Hf2CoSn (space group P21/m), (010) surface, 3.6 Å film by GGA-PBEsol => E_vac − EF 3.93 eV
ordered Cd0.5Zn0.5S0.5Se0.5 (space group Pm) by HSE => calculated largest Eg near the Fermi energy 1.825 eV, calculated HOMO-LUMO gap 1.825 eV; vs measured: Cd0.5Zn0.5S0.5Se0.5 (wurtzite, P63mc): band gap = 2.45 eV (film, 300 K, optical transmission)
LaCrSe3 (space group Pnma), (010) face, 7.9 Å film by SOGGA (remark: doubtful: it includes the strain energy of another functional's geometry) => surface energy σ 0.89 J/m²
HfCuSn (space group P4/nmm), Zr-on-Hf substitution (Zr_Hf), 1 in 8 by GGA-PBEsol => electronic density of states near the Fermi level (within about 0.4 eV) 0.426 states/eV per atom